r2SCAN+rVV10 run on FePtCu2 (I-4m2) (remark: doubtful: it includes the strain energy of another functional's geometry) finished: E_f = -0.12 eV/atom
r²SCAN run on Pd₅Pt₃Si (Imm2, no. 44) finished: E_f = -0.19 eV/atom
PET-MAD-S 1.6 (machine-learned potential) run on Fr₂Se (Fm-3m, no. 225) finished: E_f = -1.09 eV/atom
r2SCAN+SOC run on ScTiIr (P-62m, no. 189) finished: E_f = -0.83 eV/atom
PBEsol run on K2AuBr4 (P4/mmm) finished: E_f = -1.19 eV/atom
PBEsol run on ScCu5 (F-43m) finished: E_f = -0.17 eV/atom
r2SCAN+SOC run on BaSi2 (P4332) (remark: doubtful: it includes the strain energy of another functional's geometry) finished: E_f = -0.44 eV/atom; vs expt.: BaSi2 (Pnma): formation enthalpy = -140 kJ/mol (powder, Knudsen effusion vapour pressures)
rev-vdW-DF2 run on Pd₃AuSn₆ (R-3m, no. 166) (remark: doubtful: it includes the strain energy of another functional's geometry) finished: E_f = -0.24 eV/atom
MACE-MPA-0 (machine-learned potential) run on Pb₂HfNbO₆ (Fm-3m, no. 225) finished: E_f = -2.38 eV/atom
rev-vdW-DF2 run on Pt2Se3S (C2/m) finished: E_f = -0.40 eV/atom
r2SCAN+D3(BJ) run on monazite-type LaAsO4 (P21/c) (remark: doubtful: it includes the strain energy of another functional's geometry) finished: E_f = -2.64 eV/atom; vs expt.: formation enthalpy = -2.6894 eV/atom (298 K)
r²SCAN run on Ba₈CaSe₃Te₆ (P31m, no. 157) finished: E_f = -2.16 eV/atom
PET-OMAD-S (machine-learned potential) run on LaZrNbN₃ (P2₁/m, no. 11) finished: E_f = -1.52 eV/atom
r²SCAN run on BaUTe₄ (C2/m, no. 12) (remark: doubtful) finished: E_f = -1.27 eV/atom
PBEsol run on ordered PdSe₀.₈₇₅S₀.₁₂₅ (P1, no. 1) finished: E_f = -0.34 eV/atom
PBEsol run on Sr₄YPt₄ (C2/m, no. 12) finished: E_f = -0.72 eV/atom
LDA run on MgMo₄Ir₅ (P4/mmm, no. 123) (remark: doubtful: it includes the strain energy of another functional's geometry) finished: E_f = -0.32 eV/atom
HSE06 run on Zr₄V₈W₄C₅N₃ (Fmm2, no. 42) (remark: doubtful: it includes the strain energy of another functional's geometry) finished: E_f = -0.54 eV/atom
HSE06 run on BeHgS₂ (R3m, no. 160) finished: E_f = -0.56 eV/atom
LDA run on ordered Ga₀.₅Al₀.₅Sb₀.₅P₀.₅ (Pm, no. 6) finished: E_f = -0.25 eV/atom
r²SCAN run on ZrNi₂Si₂ (I4/mmm, no. 139) finished: E_f = -0.85 eV/atom
SG4 run on Pd₅Te₂ (C2/m, no. 12) (remark: doubtful: it includes the strain energy of another functional's geometry) finished: E_f = -0.33 eV/atom
WC run on SrNiCu2 (R-3m) finished: E_f = 0.01 eV/atom
r²SCAN run on Ba₅Ag (P4/mmm, no. 123) finished: E_f = -0.06 eV/atom
BEEF-vdW run on Ni₂AuAgSn₄ (C2/m, no. 12) (remark: doubtful: it includes the strain energy of another functional's geometry) finished: E_f = -0.10 eV/atom
r2SCAN+D3(BJ) run on Hf₂VTe₆ (C2/m, no. 12), free-standing 2D crystal, 1 layer finished: E_f = -0.68 eV/atom
rVV10 run on SrBiO3 (R-3) (remark: doubtful: it includes the strain energy of another functional's geometry) finished: E_f = -2.00 eV/atom
MS0 run on Hg₂Zn₅Te₇ (Cm, no. 8) (remark: doubtful: it includes the strain energy of another functional's geometry) finished: E_f = -0.38 eV/atom
PBEsol run on Pd₁₀ZnAg (C2/m, no. 12) finished: E_f = -0.11 eV/atom
PBEsol run on CaPdCd (Pnma, no. 62) finished: E_f = -0.58 eV/atom
PET-MAD-S 1.6 (machine-learned potential) run on V8Mo3 (C2/m) finished: E_f = -0.12 eV/atom
PBEsol run on Pt₃AuZn₄ (P4/mmm, no. 123) finished: E_f = -0.48 eV/atom